First-principles data

When a neutral C interstitial in CoCO3 (space group R-3c) (40-atom cell) is calculated with DFT-PBE, the largest shift of a host atom is 0.748 Å.

We ran DFT-PBE on a Pt substitutional on Cu (PtCu) in Hf₂CuSb₃ (space group P4̄m2) (sublattice concentration 1/4) and found that its substitution energy is -1.06 eV.

When SiGe (space group P6̄m2) (at a (0001) biaxial strain of +0.8%) is calculated with DFT-PBEsol, the lattice constant a is 3.938 Å and the lattice constant c is 6.425 Å.

Experimentally, CaMgC2O6 (R-3) has a = 4.807, c = 16.003 Å (dolomite, natural crystal, Mg site 1% Ca). We ran DFT-PBEsol on dolomite CaMgC2O6 (space group R-3) and found that its lattice constant a is 4.818 Å and its lattice constant c is 15.85 Å.

We ran rev-vdW-DF2 on a W substitutional on vanadium (W_{V}) in SbVSe₄ (space group P6̄m2) (ε_biaxial = +2%, strain plane (0001) in the ordered-cell basis, doping level 1/4) and found that its substitution energy is 0.86 eV.

We ran DFT-PBE on the (010) surface plane of InScN₂ (space group C2/m) (film thickness 8.1 Å) (remark: doubtful: it includes the strain energy of another functional's geometry) and found that its surface energy is 2.02 J/m2.

When BN (R3m) is measured, the optical gap is 6.15 eV (film, 1 layer, 4 K, deep-UV reflectance contrast). When a sheet of r-BN (space group R3m) (1 layer) is calculated with DFT (LDA), the theoretical band gap is 4.62 eV.

When Pt₂PdCs₂S₄ (space group C2/m) is calculated with DFT (r2SCAN) (remark: doubtful: it includes the strain energy of another functional's geometry), the formation energy is -0.91 eV/atom.

We ran DFT-PBE on a Pt substitutional on Ru (PtRu) in 6H-Ru₂Ba₃LiO₉ (sublattice concentration 1/4) (remark: not the ground state; doubtful) and found that its density of states within about 0.4 eV of the Fermi level is 0.422 states/eV per atom, its spin polarisation near the Fermi level is 49.60 %, its net spin moment of the cell is 6 μB and its largest spin moment on one atom is 1.042 μB.

When a Se substitutional on Cl (SeCl) in Ba₂F₂BrCl (space group P4mm) (sublattice concentration 1/4) is calculated with DFT-PBEsol, the lattice constant a is 4.415 Å, the lattice constant c is 7.360 Å, the mean distance from the doped site to its 9 nearest neighbours is 3.339 Å and the change in volume per atom is 1.275 %.

We ran PBE+D3(BJ) on a sheet of HfSnS2Se2 (space group P2/m) (1 layer) and found that its formation energy is -0.82 eV/atom.

We ran EAM (force field) on the (100) surface plane of Cu₅Ni₂ (space group C2/m) (film thickness 11.9 Å) and found that its surface energy is 2.54 J/m2.

We ran DFT-PBE on Ta substituting for Zr (next to 6 N) in Hf3Zr2C2N3 (space group R3m) (25% Ta) and found that its lattice constant a is 3.251 Å, its lattice constant c is 39.62 Å, its mean distance from the doped site to its 6 nearest neighbours is 2.249 Å and its change in volume per atom is -1.235 %.

We ran PBE+D4 on the (001) surface plane of BiSeCl (space group Pnma) (film thickness 11.2 Å) (remark: doubtful: it includes the strain energy of another functional's geometry) and found that its surface energy is 0.21 J/m2.

When the (111) surface of L12 ZrIr3 (space group Pm-3m) (13.8 Å film) is calculated with DFT-PBEsol, the theoretical band gap is 0.00 eV.

When In substituting for Ti in 1T-TiSe2 (space group P-3m1) (1 in 9) is calculated with rVV10, the density of states within about 0.4 eV of the Fermi level is 0.358 states/eV per atom.